Simulation summary

Formula & Space group & Theory & Remark & Heat of formation [eV per atom] & measured \\
\hline
monoclinic MgZn$_{5}$S$_{2}$Se$_{4}$ & Cm & DFT (LDA) & doubtful: it includes the strain energy of another functional's geometry & -0.82 & - \\
Ca2Nb2O7 & C2/m & rev-vdW-DF2 & doubtful: it includes the strain energy of another functional's geometry & -3.02 & Ca2Nb2O7 (P21): formation enthalpy = -3346 kJ/mol, or -3.153 eV/atom (298.15 K) \\
orthorhombic BaScAgS$_{2}$Se & Cmcm & MACE-MPA-0 (machine-learned potential) & - & -1.46 & - \\
orthorhombic Rb$_{3}$NbS$_{2}$Te$_{2}$ & Fmm2 & DFT-HSE06 & - & -1.14 & - \\
CsBH4 & F-43m & rev-vdW-DF2 & - & -0.41 & CsBH4 (Fm-3m): formation enthalpy = -264 kJ/mol (298 K) \\
cubic BaSrTiRuO$_{6}$ & F$\bar{4}$3m & r2SCAN+D3(BJ)-ATM & - & -2.78 & - \\
Mn3CrAl4B4 & Cm & TM & doubtful: it includes the strain energy of another functional's geometry & -0.38 & - \\
orthorhombic TaNb$_{2}$WS$_{8}$ & Imm2 & optPBE-vdW & doubtful: it includes the strain energy of another functional's geometry & -1.12 & - \\